{"compound": "Pb3Sn3S2Se4", "space_group": "P-3m1", "system": "(10-10) surface, 7.3 Å film", "method": "HSE", "calculated bandgap energy [eV]": 1.16}
{"compound": "Mg3WN3", "space_group": "Cmcm", "system": "(001) surface, 4.4 Å film", "method": "HSE", "calculated bandgap energy [eV]": 0.58}
{"compound": "K4BiSb3S4Se4", "space_group": "Cm", "method": "r2SCAN0", "calculated bandgap energy [eV]": 2.22}
{"compound": "AgCuGeSe3", "space_group": "Cc", "system": "(010) surface, 12.1 Å film", "method": "HSE", "calculated bandgap energy [eV]": 0.94}
{"compound": "CsNaSb", "space_group": "I4/mmm", "system": "(100) surface, 5.5 Å film", "method": "HSE", "calculated bandgap energy [eV]": 0.18}
{"compound": "Zr2S", "space_group": "P-3m1", "method": "r2SCAN-L", "calculated bandgap energy [eV]": 0.00}
{"compound": "Ti2TaMo2", "space_group": "R-3m", "system": "(0001) surface, 9.2 Å film", "method": "GGA-PBEsol", "calculated bandgap energy [eV]": 0.00}
{"compound": "Li2PtBr6", "space_group": "P-31m", "system": "freestanding sheet, 1 layer", "method": "HSE12s", "calculated bandgap energy [eV]": 3.19}
{"compound": "MgY2Cd4", "space_group": "C2/m", "method": "r²SCAN", "calculated bandgap energy [eV]": 0.00}
{"compound": "MgGeF4", "space_group": "P1", "system": "freestanding sheet, 2 layers", "method": "HSE", "calculated bandgap energy [eV]": 5.86}
{"compound": "ordered Ga0.6Al0.4As", "space_group": "I-4m2", "system": "(100) surface, 8.0 Å film", "method": "GGA-PBEsol", "calculated bandgap energy [eV]": 0.95, "experimental value": "Ga0.6Al0.4As (alloy, F-43m): band gap 1.92 eV (film, 296 K, band-edge photoluminescence peak energy, composition by AES)"}
{"compound": "SnZrS3", "space_group": "Pnma", "system": "(010) surface, 5.5 Å film", "method": "r²SCAN", "calculated bandgap energy [eV]": 1.79, "experimental value": "bulk SnZrS3 (Pnma): band gap 1.21 eV (powder, optical measurement)"}
{"compound": "PdPtGe", "space_group": "I-4m2", "method": "HSE", "calculated bandgap energy [eV]": 0.00}
{"compound": "ScHfZn2", "space_group": "Fm-3m", "system": "(110) surface, 6.9 Å film", "method": "GGA-PBEsol", "calculated bandgap energy [eV]": 0.00}
{"compound": "Sc4Pd5Ag", "space_group": "P4/mmm", "system": "(110) surface, 9.3 Å film", "method": "r2SCAN+SOC", "calculated bandgap energy [eV]": 0.00}
{"compound": "IrRhNi2", "space_group": "I-4m2", "system": "(100) surface, 5.4 Å film", "method": "HSE", "calculated bandgap energy [eV]": 0.00}
{"compound": "TaTe2Br2", "space_group": "C2/m", "system": "(110) surface, 11.1 Å film", "method": "HSE", "calculated bandgap energy [eV]": 0.00}
{"compound": "InGa2P2Sb", "space_group": "Cm", "system": "(010) surface, 4.1 Å film", "method": "r²SCAN", "calculated bandgap energy [eV]": 1.93}
{"compound": "Sn2S3", "space_group": "C2/m", "method": "OFR2", "calculated bandgap energy [eV]": 0.00, "experimental value": "Sn2S3 (Pnma): band gap 1.09 eV"}
{"compound": "CuCd2InS4", "space_group": "I-42m", "method": "HSE", "calculated bandgap energy [eV]": 1.52}
{"compound": "HfAgZn", "space_group": "P-62m", "system": "(10-10) surface, 20.1 Å film", "method": "HSE", "calculated bandgap energy [eV]": 0.00}
{"compound": "Mg5ZnGa6", "space_group": "Immm", "system": "(001) surface, 6.3 Å film", "method": "N12", "calculated bandgap energy [eV]": 0.00}
{"compound": "VTaC2", "space_group": "C2/m", "method": "TM", "calculated bandgap energy [eV]": 0.00}
{"compound": "V4SiSe8", "space_group": "F-43m", "method": "HSE", "calculated bandgap energy [eV]": 0.00}
{"compound": "NaTaN2", "space_group": "I-42d", "method": "GW (G0W0 from r2SCAN)", "calculated bandgap energy [eV]": 3.82}
{"compound": "ZnCu3S4", "space_group": "P-43m", "method": "M11-L", "calculated bandgap energy [eV]": 0.00}
{"compound": "SiC2N4", "space_group": "Pn-3m", "method": "TPSS", "calculated bandgap energy [eV]": 4.42}
{"compound": "Au3CuIn", "space_group": "P21/c", "system": "(001) surface, 16.6 Å film", "method": "HSE", "calculated bandgap energy [eV]": 0.00}
{"compound": "double perovskite La2NiTiO6", "method": "HSE", "remark": "doubtful: two programs disagree under PBEsol", "calculated bandgap energy [eV]": 4.25}
{"compound": "CoNiCu2", "space_group": "P-6m2", "system": "(11-20) surface, 3.7 Å film", "method": "HSE", "calculated bandgap energy [eV]": 0.00}
{"compound": "Sb8TeSe2", "space_group": "C2/m", "method": "r2SCAN-L", "calculated bandgap energy [eV]": 0.00}
{"compound": "RhCu3", "space_group": "I4/mmm", "method": "HSE", "calculated bandgap energy [eV]": 0.00}